derived from the RPA on the volume (on r2SCAN's orbitals) run on Ni1 P2 Th2 in P6₃/mmc finished: thorium mass per unit volume (RPA) = 7.47 g/cm3
HSE06, with r2SCAN's spin-orbit correction run on kesterite Cu₂ZnGeS₄ finished: calculated band-gap energy (Eg) in the PV cell = 1.94 eV; vs measured: band gap 2.25 eV (single crystal, spectroscopic ellipsometry at room temperature)
DFT (r2SCAN) run on Ba2 O3 Sr1 (101) in Immm finished: surface energy per unit area = 0.63 J m-2
r2SCAN+rVV10 run on Li1 S2 Sn1 in R3̄m finished: magnetization M = 0.00 μ_B/atom
DFT (r2SCAN) run on As2 Nb1 Ni1 in Pnma finished: ρ = 8.11 g/cm3, energy relative to the most stable decomposition products = 1 meV per atom, cohesive energy Ec = 4.74 eV per atom, Fermi-level density of states = 0.38 per eV per atom
G0W0 with spin-orbit coupling run on As1 Ru1 Te1 in P2₁/c finished: calculated energy gap = 1.32 eV
DFT (r2SCAN) run on Nb6 Rh1 W5 in Immm finished: magnetization M = 0.00 μ_B/atom
the RPA on the volume (on r2SCAN's orbitals) run on calcite-type FeBO₃ finished: V0 (RPA) = 9.03 Å3/atom; vs measured: volume 8.95 Å³/atom (diffraction)
DFT (r2SCAN) run on H8 Sc3 Ta1 (112) in I4/mmm finished: surface energy per unit area = 1.21 J m-2
DFT (r2SCAN) run on LaNiSb in P63/mmc finished: shear modulus μ = 34 GPa, Young's modulus (Y) = 91 GPa
DFT (r2SCAN) run on Ge1 Li2 Mg1 Te4 (112) in I4̄ finished: surface energy per unit area = 0.40 J m-2
hybrid DFT (HSE06) run on cubic CsPbBr3 in Pm-3m finished: calculated energy gap = 2.26 eV
DFT (r2SCAN) run on Ba1 Pd5 Si2 (001) in Immm finished: work function = 2.57 eV
hybrid DFT (HSE06) run on Cr8 O21 in P1̄ finished: volume per atom = 14.9 Å3/atom
DFT (r2SCAN) run on Ga1 Ni2 Y1 in P6₃/mmc finished: magnetization M = 0.00 μ_B/atom
DFT (r2SCAN) run on Mg2 O5 Te1 in Cmcm finished: volume per atom = 12.2 Å3/atom
hybrid DFT (HSE06) run on Ge1 Hf1 O4 in I4₁/a finished: calculated energy gap = 6.18 eV
diffusion Monte Carlo on cohesion (with LDA's fixed nodes, against r2SCAN) run on Ba2 Br1 H3 in P3̄m1 finished: cohesive energy correction ΔE_coh from diffusion quantum Monte Carlo = 0.09 eV per atom
r2SCAN+DMFT at 600 K with a fixed double counting, paramagnetic run on Hf4NiSi in P4/mcc finished: DMFT bandgap Eg in the PM phase = 0.0 eV, effective mass enhancement from dynamical mean-field theory = 1.01, Sommerfeld coefficient γ per formula unit from DMFT = 12.1 mJ/(mol K²), largest unscreened (instantaneous) local moment along one axis within DMFT = 1.02 Bohr magnetons, largest long-lived local moment along one axis in paramagnetic DMFT = 0.00 Bohr magnetons
DFT (r2SCAN) run on Na4ReN3 in Cc finished: magnetization M = 0.00 μ_B/atom
r2SCAN+rVV10 run on Ag2 Ca1 S4 Sn1 in I4̄2m finished: calculated direct band gap = 1.42 eV
DFT (r2SCAN) run on schiavinatoite (NbBO₄) finished: ρ = 5.23 g/cm3, energy relative to the most stable decomposition products = -46 meV per atom, cohesive energy Ec = 6.76 eV per atom; vs measured: density 5.27 g/cm³ (zircon type, X-ray density)
AFQMC on cohesion (against r2SCAN) run on antifluorite K₂O finished: AFQMC correction to E_coh = -0.02 eV per atom
the RPA on a reaction (on r2SCAN's orbitals, with some energies from r2SCAN) run on H6 La1 Mg1 Na1 in P3 (remark: from its rivals) finished: average E_des for full H₂ desorption at the RPA level = 1.21 eV per molecule
DFT (r2SCAN) run on Co1 Ti1 Zr1 in Imma (remark: the magnetic order is undecided) finished: magnetization M = 0.00 μ_B/atom
DFT (r2SCAN) run on cubic perovskite PbTiO₃ finished: volume per atom = 12.2 Å3/atom; vs measured: PbTiO3 (P4mm): volume 12.67 Å³/atom (158 K, diffraction)
r2SCAN+rVV10 run on Ba3 I2 S4 in C2/c finished: ρ = 4.45 g/cm3, energy relative to the most stable decomposition products = -24 meV per atom, cohesive energy Ec = 4.29 eV per atom
DFT (r2SCAN) run on Au4 Mg1 Pd1 in C2/m finished: magnetization M = 0.00 μ_B/atom
DFT (r2SCAN) run on Co2 Fe1 Mn1 (110) in P4/mmm finished: surface energy per unit area = 2.55 J m-2
r2SCAN+rVV10 run on Cd2 Si1 Te4 in I4̄2m finished: ΔEf = -0.32 eV per atom
DFT (r2SCAN) run on rock-salt BaS (100) in Fm3̄m finished: surface energy per unit area = 0.37 J m-2
DFT (r2SCAN) run on Nb4CrSi3 in I4/mcm finished: magnetization M = 0.00 μ_B/atom